Within WC, an isolated sheet of ZnCd$_2$Cl$_6$ (+2.4% biaxial strain in its plane) is found to have an EA of 3.90 eV. Cu$_3$AgCo (I4mm, #107) was studied in EAM (force field), where its C44 equals 56.18 GPa, its Poisson's ratio (Hill) equals 0.362, its longitudinal wave velocity of the polycrystalline aggregate equals 4.230 km s⁻¹, its transverse elastic wave velocity in the polycrystal equals 1.967 km s⁻¹ and its Debye temperature (elastic) equals 279.8 K. rock-salt lead telluride (Fm$\bar{3}$m, #225) was studied in GFN1-xTB (tight binding), where its volume equals 30.1 Å^3/atom. In experiments on PbTe (Fm-3m), the volume is 33.36 Å³/atom (120 K, diffraction). Within PBE+D3(BJ), InBP$_2$ (P3m1, #156) is found to have a density ρ of 4.942 g/cm^3, an average nearest-neighbor distance of 2.288 Å, a cell parameter a of 3.277 Å, a cell length c of 20.33 Å and an average distance from the In site to its first coordination shell of 2.717 Å. Within DFT (PBEsol), Ba2ZrPbO6 (P4/mmm) is found to have a CBM effective mass of 0.29 mₑ. Al$_3$In$_3$Au$_2$Co$_2$ (Pm, #6) (-2.4% biaxial strain in the (001) plane) was studied in DFT-LDA, where its volume equals 16.7 Å^3/atom. Within PBE+D3(BJ), InCuBr$_4$ (C2/m, #12) (at 2 GPa) (remark: doubtful) is found to have a CBM effective mass of 0.34 mₑ. Within DFT (PBE), Zn$_2$CdO$_3$ (Imm2, #44) is found to have a density ρ of 5.852 g/cm^3, an average nearest-neighbor distance of 2.036 Å, a cell parameter a of 3.366 Å, a unit cell dimension b of 10.20 Å, a cell length c of 4.816 Å and an average Cd-site bond length (4 nearest neighbors) of 2.227 Å. GeZrO$_3$ (Amm2, #38) was studied in DFT (PBEsol), where its volume equals 14.2 Å^3/atom. Al$_2$BiLaO$_6$ (I$\bar{4}$2m, #121) (-0.75% uniaxial strain along [100]) was studied in DFT (PBEsol), where its CBM effective mass equals 0.29 mₑ. AlGa$_2$As$_3$ (P3m1, #156) (+2.4% biaxial strain in the (0001) plane) was studied in GLLB-SC, where its CBM effective mass equals 0.07 mₑ. WZ aluminum arsenide was studied in HSE06+D3(BJ), where its calculated minimum direct band gap equals 2.528 eV. In the lab, AlAs (zincblende, F-43m) shows a smallest direct gap of 3.14 eV (300 K, transmission). Ru$_4$NbTi (F$\bar{4}$3m, #216) was studied in DFT (PBEsol), where its density ρ equals 10.06 g/cm^3, its average nearest-neighbor distance equals 2.653 Å, its cell parameter a equals 7.112 Å and its average Ru-site bond length (6 nearest neighbors) equals 2.514 Å. Within DFT-LDA, NbTa$_3$C$_4$ (Pmm2, #25) (+1% uniaxial strain along [001]) is found to have a N(E) within ~0.2 eV of E$_F$ of 0.796 states/eV per atom, a total energy per atom referenced to zero strain of 1.636 meV per atom and a σ$_{uniaxial}$ (tensile > 0) of 4.665 GPa. In$_4$Se$_3$S (P3m1, #156) was studied in r2SCAN+rVV10, where its CBM effective mass equals 0.13 mₑ. MgAg2 (Fd-3m) (on the lattice of MgCu2) was studied in DFT (PBEsol), where its N(E) within ~0.2 eV of E$_F$ equals 0.423 states/eV per atom. Within DFT (PBEsol), TiRh (P-6m2) (on the lattice of TiCo) is found to have an average nearest-neighbor distance of 2.486 Å and an average Rh-site bond length (12 nearest neighbors) of 2.654 Å. L12 PdAu3 (Pm-3m) was studied in MACE-MPA-0 (machine-learned potential), where its volume equals 17.3 Å^3/atom. Within PET-OMat-S (machine-learned potential), PbZrO2Se (P4/mmm) (at 7.5 GPa) is found to have a volume of 18.0 Å^3/atom. gallium antimonide (GaSb) (I$\bar{4}$m2, #119) (-0.75% uniaxial strain along [110]) was studied in PET-MAD-S 1.6 (machine-learned potential), where its lowest zone-center optical phonon frequency (negative if imaginary) equals 74.56 cm⁻¹. Within WC, silver indium oxide (AgInO$_2$) (R$\bar{3}$m, #166) (at 20 GPa) is found to have a volume of 11.8 Å^3/atom. GeSi$_3$ (R3m, #160) (+3% biaxial strain in the (0001) plane) was studied in DFT (PBE) (remark: without LO-TO splitting), where its highest optical phonon frequency at Γ equals 464 cm⁻¹. Experiment gives Si0.75Ge0.25 (diamond-type random alloy, Fd-3m) a highest zone-centre phonon of 502 cm⁻¹ (film, 300 K, Raman scattering). Zr$_2$SrBaO$_6$ (Amm2, #38) (+0.5% uniaxial strain along [001]) was studied in SevenNet-l3i5 (machine-learned potential), where its volume equals 15.2 Å^3/atom. TiSiC$_2$ (P6$_3$mc, #186) was studied in DFT (r2SCAN), where its volume equals 11.7 Å^3/atom. Within DFT (PBEsol), HfZrPt4 (F-43m) is found to have a ΔH$_f$ of -0.83 eV per atom. Hg$_2$MgS$_3$ (Pmn2$_1$, #31) was studied in PET-OMAD-S (machine-learned potential), where its ΔH$_f$ equals -0.60 eV per atom. Within DFT (PBEsol), Mg6S4TeSe (P3) (-2.4% biaxial strain in the (0001) plane) is found to have a cell parameter a of 7.006 Å, a cell length c of 6.789 Å, a density ρ of 2.766 g/cm^3, an average nearest-neighbor distance of 2.461 Å, a distance from tellurium to the closest atom in its first coordination shell of 2.715 Å and a distance from tellurium to the furthest atom in its first coordination sphere of 2.785 Å. Within DFT (PBEsol), Sc$_3$GaO$_6$ (R3, #146) is found to have a volume of 11.1 Å^3/atom. rhombohedral lanthanum ferrite was studied in WC, where its net magnetization equals 0.68 μB/atom. In the lab, LaFeO3 (orthorhombic perovskite, Pnma) shows a saturation moment per atom of 0.0088 μB (single crystal, in a saturating field, weak ferromagnetic moment of canted antiferromagnet). AlB$_4$As$_5$ (R3m, #160) was studied in DFT (PBEsol), where its N(E) within ~0.2 eV of E$_F$ equals 0.053 states/eV per atom. tungsten disulfide (WS$_2$) (P6$_3$/mmc, #194) (+4.5% uniaxial strain along [1-100]) was studied in LDA+SOC, where its calculated minimum direct band gap equals 1.435 eV. As measured, WS2 (P63/mmc) has a smallest direct gap of 1.97 eV (roughly, as the A exciton's energy, at an unstated temperature, by spectroscopic ellipsometry, on exfoliated multilayer flakes). ZrMoIr2Si2 (Pmc21) (at 8 GPa) was studied in DFT (r2SCAN), where its cell parameter a equals 3.811 Å, its unit cell dimension b equals 7.215 Å, its cell length c equals 6.373 Å, its density ρ equals 11.90 g/cm^3, its average nearest-neighbor distance equals 2.461 Å and its distance from zirconium to the closest atom in its first coordination shell equals 2.699 Å.